With rVV10, we obtain for Ag2S3 [R-3m] (at 7.5 GPa) a computed band gap of 0.00 eV.
Calculations on CrIBr$_2$ [C2, No. 5] (antiferromagnetic order between adjacent (001) planes) with HSE12 yield a computed band gap of 2.68 eV.
Calculations on In$_4$NP$_2$Sb [P3m1, No. 156] with r2SCAN+rVV10 (remark: doubtful: it includes the strain energy of another functional's geometry) yield an energy of formation of -0.06 eV/atom.
With r2SCAN meta-GGA, we obtain for DyAgCu4 [F-43m] an energy of formation of -0.19 eV/atom.
With vdW-DF, we obtain for Nb$_4$CoPt$_3$Si$_4$ [Pm, No. 6] (at the lattice parameters of Nb$_4$CoPt$_3$Ge$_4$) a density of states within about 0.4 eV of the Fermi level of 0.622 states/eV per atom.
With r2SCAN meta-GGA, we obtain for Pd$_3$Ni$_3$GeSi$_5$ [P4mm, No. 99] (-1.2% strain applied along the [110] axis) a volume of 13.0 Å³/atom.
With DFT (PBEsol), we obtain for MnCoNbSi2 [I-4m2] (remark: not the ground state) a shear modulus (Hill average) of 77.62 GPa, a Young's modulus (Hill average) of 207.0 GPa, an elastic constant C11 of 292.0 GPa, an elastic constant C12 of 167.5 GPa, an elastic constant C13 of 169.6 GPa and an elastic constant C33 of 270.8 GPa.
Calculations on ordered Co$_3$Al$_{0.5}$Ga$_{0.5}$ [P4/mmm, No. 123] ((110)-plane biaxial strain: +0.75%) with DFT (PBEsol) yield a density of states within about 0.2 eV of the Fermi level of 1.461 states/eV per atom, a spin polarisation near the Fermi level of -72.83 %, a largest spin moment on one atom of 1.557 μB, an energy relative to the unstrained cell of 0.980 meV/atom and a mean in-plane stress, positive in tension of 2.072 GPa.
Calculations on double perovskite NaLa$_2$TaO$_6$ ((100)-plane biaxial strain: +2.4%) with PET-OMat-S (machine-learned potential) yield an energy relative to the unstrained cell of 9.443 meV/atom and a mean in-plane stress, positive in tension of 4.221 GPa.
Calculations on ordered TiI2.5Br0.5 [Cm] with r2SCAN+rVV10 (remark: doubtful) yield a mean electron mass of 2.08 m_e.
Calculations on Pt$_2$CuZn [Fm-3m, No. 225] with DFT (PBEsol) yield a computed band gap of 0.00 eV.
With DD-r2SCANH, we obtain for BaInAlF$_6$ [P312, No. 149] a computed smallest direct gap of 6.914 eV.
Calculations on C$_{14}$H$_{10}$Bi$_4$ [P-1, No. 2] with rVV10 (remark: without LO-TO splitting) yield a top optical phonon of 3099 cm-1.
With r2SCAN meta-GGA, we obtain for PbGeSeO$_6$ [P312, No. 149] (+1.5% strain applied along the [0001] axis) an energy relative to the unstrained cell of 0.906 meV/atom and a uniaxial stress, positive in tension of 1.874 GPa.
Calculations on BeMg$_3$S$_2$Se$_2$ [R3m, No. 160] ((10-10)-plane biaxial strain: -2.25%) with DFT (PBEsol) yield a mean electron mass of 0.25 m_e.
With r2SCAN+D3(BJ), we obtain for 1T-NbS2 [P-3m1] (-0.5% uniaxial strain along [0001]) a density of states within about 0.2 eV of the Fermi level of 0.599 states/eV per atom and a mean Fermi velocity of 4.534 10⁵ m/s.
As measured, TiTe (P63/mmc) at ambient pressure has a volume of 20.34 Å³/atom (diffraction). With DFT-LDA, we obtain for NiAs-type TiTe [P6$_3$/mmc, No. 194] (1.5 GPa) a volume of 20.0 Å³/atom.
Calculations on Ba$_2$PdSe [R-3m, No. 166] with optB86b-vdW yield a volume of 34.7 Å³/atom.
With DFT-LDA, we obtain for LuYIn$_6$ [P4/mmm, No. 123] (remark: doubtful) a density of states within about 0.2 eV of the Fermi level of 0.400 states/eV per atom.
With BEEF-vdW, we obtain for NaSrPbNbO$_6$ [F-43m, No. 216] (remark: doubtful) a hole mass (harmonic mean over directions) of 1.601 m_e.
Calculations on HfFe4Co [F-43m] with PET-OMat-S (machine-learned potential) yield a lowest optical phonon at the zone centre (negative if imaginary) of 124.9 cm⁻¹.
Calculations on Mg2NiCu3 [R-3m] with RPA@r2SCAN yield an energy of formation of -0.15 eV/atom.
Calculations on Mg$_3$RuPd$_2$Si$_3$ [P-62m, No. 189] with HSE06 hybrid DFT yield a computed band gap of 0.00 eV.
With MACE-MPA-0 (machine-learned potential), we obtain for Ni2GaS4 [Fd-3m] an energy of formation of -0.39 eV/atom.
Calculations on LiBSe$_2$ [I-42d, No. 122] with MS0 yield a volume of 17.6 Å³/atom.
Calculations on MgTiPd$_4$ [Cmmm, No. 65] with MS-PBEl yield a density of states within about 0.2 eV of the Fermi level of 0.548 states/eV per atom.
In experiments on Pt3Sn (Pm-3m), the volume is 16.00 Å³/atom (diffraction). Calculations on L12 Pt$_3$Sn with SCAN yield a volume of 15.8 Å³/atom.
Calculations on Zr$_6$RuO [P-1, No. 2] with SOGGA (remark: doubtful: it includes the strain energy of another functional's geometry) yield an energy of formation of -0.83 eV/atom.
With DFT (PBEsol), we obtain for Cs$_6$OSe$_2$ [P-3m1, No. 164] (0.5 GPa) an onset of strong absorption (10 per μm) of 2.666 eV, a reflectance at 589 nm of 19.42 %, a refractive index at 589 nm of 2.575, an extinction coefficient at 589 nm of 0.014, a refractive index at 193 nm of 1.495 and an extinction coefficient at 193 nm of 0.836.
With DFT (PBEsol), we obtain for hexagonal Co$_3$N (ferromagnetic order) a net moment of 0.62 μB/atom.
With DFT (PBEsol), we obtain for V$_5$Mn$_4$Cu [P4/mmm, No. 123] (6 GPa) a density of states within about 0.2 eV of the Fermi level of 0.559 states/eV per atom.
Calculations on HgSbAs [R3m, No. 160] with SevenNet-0 (machine-learned potential) (remark: doubtful: it includes the strain energy of another functional's geometry) yield an energy of formation of 0.05 eV/atom.